DFT results

## KFeO3 [Pm-3m]
LDA (VWN) results
density of states within about 0.2 eV of the Fermi level: 0.385 states/eV per atom
spin polarisation near the Fermi level: -42.48 %
largest spin moment on one atom: 2.480 μB

## carbon dioxide phase III
rVV10 results
remark: doubtful: two programs disagree under rVV10
volume: 14.0 Å³ per atom
measured: CO2 (Pa-3): volume 14.82 Å³/atom (150 K, diffraction)

## C4H4GaI3N2 [P-1], (010) in-plane biaxial strain of -3.6%, no out-of-plane cell relaxation
r2SCAN+D3(BJ) results
remark: doubtful: the result may have an error that comes from the set-up or the analysis
mean electron mass: 3.45 electron masses

## MgHg5SeTe5 [P3m1]
r2SCAN results
volume: 34.0 Å³ per atom

## ScNi2 [Fd-3m], +2% uniaxial strain along [001], other dimensions held
r2SCAN+rVV10 results
density of states within about 0.2 eV of the Fermi level: 0.703 states/eV per atom
energy relative to the unstrained cell: 3.622 meV/atom
uniaxial stress, positive in tension: 4.334 GPa

## Nb2GeAs3 [P-4m2]
WC results
calculated band gap: 0.00 eV

## NaIn2TiCl6 [R-3]
PBEsol results
volume: 25.5 Å³ per atom

## Sr2Rh2Ni [Immm]
LAK results
density of states within about 0.2 eV of the Fermi level: 0.808 states/eV per atom